1. La6 O10 (space group P-1, triclinic): r2SCAN ρ_calc 6.12 g/cm³, cohesive energy per atom 6.71 eV atom⁻¹
2. Pd7InPo2 (space group P4mm): r2SCAN E_form -0.31 eV atom⁻¹
3. Hf2 Mg2 Pd1 (space group I4/mmm, tetragonal): PBEsol E_form -0.15 eV atom⁻¹
4. Ca1 Rh2 Sc1 (space group Fm-3m, cubic): PBE volume 18.2 Å³/atom
5. TaS2I2 (space group P-1): HSE06+D3 E_form -0.70 eV atom⁻¹
6. TaVO5 (space group P4/n): r2SCAN volume 13.0 Å³/atom [experiment: TaVO5 (Pnma): volume = 16.19 Å³/atom (diffraction)]
7. Bi1 F8 Tl1 (space group P-1, triclinic): r2SCAN+rVV10 ρ_calc 6.80 g/cm³, signed distance to the hull of all other phases (positive above) 25 meV atom⁻¹, cohesive energy per atom 3.19 eV atom⁻¹
8. Al1 Mg1 O4 Sc1 (space group R3m, rhombohedral): r2SCAN E_form -3.38 eV atom⁻¹